At the HSE06 level, ScO2 (C2/m) shows a cell volume per atom of 10.5 Å³/atom.
At the r2SCAN level, Pd3Pt2 (I4/mmm) shows a cell volume per atom of 15.1 Å³/atom.
At the r2SCAN+rVV10 level, Mg2ZnSe2S (Cmc21) shows a cell volume per atom of 23.6 Å³/atom.
At the PBEsol level, HfTa5Mo6 (Immm) shows a cell volume per atom of 16.5 Å³/atom.
At the HSEsol level, Zn8Ge8BiSb15 (C2) shows a cell volume per atom of 27.9 Å³/atom.
According to r2SCAN, Tm6NpO12 (R-3) has a cell volume per atom of 13.3 Å³/atom.
According to r2SCAN+rVV10, Cd7P10 (Fdd2) has a cell volume per atom of 21.5 Å³/atom. Experimentally, it has a volume of 21.49 Å³/atom (diffraction).
At the r2SCAN+U level, Cu23MgO24 (P-1) shows a cell volume per atom of 10.4 Å³/atom.
At the r2SCAN level, ZrCo2Si2 (I4/mmm) shows a cell volume per atom of 13.3 Å³/atom.
At the r2SCAN level, Mg7CrO2(O2)7 (P1) shows a cell volume per atom of 9.4 Å³/atom.
At the r2SCAN level, NiZr3N3 (P4/mmm) shows a cell volume per atom of 12.1 Å³/atom.
According to r2SCAN, LiCoN (Pnma) has a cell volume per atom of 10.1 Å³/atom.
At the r2SCAN level, Co2FeSi (Fm-3m) shows a cell volume per atom of 10.9 Å³/atom.
At the r2SCAN+rVV10 level, In16Ge15OsTe48 (P31m) shows a cell volume per atom of 31.8 Å³/atom.
According to HSEsol, Cd8Si8Sb15Se (C2) has a cell volume per atom of 29.2 Å³/atom.
At the r2SCAN level, LaNd63 (Fm-3m) shows a cell volume per atom of 35.5 Å³/atom.
At the r2SCAN0 level, Bi8CuAl7(BO3)16 (P1) shows a cell volume per atom of 13.2 Å³/atom.
At the HSE06 level, SmAgZnP2 (P3m1) shows a cell volume per atom of 20.0 Å³/atom.
According to r2SCAN, La2PdGe (P21/m) has a cell volume per atom of 27.0 Å³/atom.
At the r2SCAN level, Ti3TaGa2N2 (P3m1) shows a cell volume per atom of 13.1 Å³/atom.
At the r2SCAN level, Pr3Re2O9 (P-1) shows a cell volume per atom of 13.6 Å³/atom.
According to r2SCAN+U, Li6Mn9O20 (P-1) has a cell volume per atom of 9.8 Å³/atom.
According to r2SCAN+rVV10, BiInTe (Pnma) has a cell volume per atom of 34.5 Å³/atom.
At the r2SCAN level, Pd5AgP (P4/mmm) shows a cell volume per atom of 15.3 Å³/atom.
According to r2SCAN, Sc2Hf3N4 (P-3m1) has a cell volume per atom of 12.8 Å³/atom.
According to r2SCAN+rVV10, Ag16PtSn7Se16S8 (Pm) has a cell volume per atom of 25.3 Å³/atom.
At the r2SCAN+rVV10 level, Bi4SiSe7 (P-3m1) shows a cell volume per atom of 27.6 Å³/atom.
According to r2SCANh, Ca3SbN (Pm-3m) has a cell volume per atom of 22.8 Å³/atom. Measurements on Ca3SbN (Pm-3m) find a volume of 22.87 Å³/atom (diffraction).
According to rev-vdW-DF2, Ho2Te5 (Cmcm) has a cell volume per atom of 29.1 Å³/atom.
According to r2SCAN+rVV10, ZrFe2P12 (C2/c) has a cell volume per atom of 15.4 Å³/atom.
At the r2SCAN+rVV10 level, Ge2As2Te5 (P-3m1) shows a cell volume per atom of 27.3 Å³/atom.
According to r2SCAN+rVV10, Ta3S2 (Aem2) has a cell volume per atom of 18.1 Å³/atom. When it is measured, the volume is 18.05 Å³/atom (diffraction).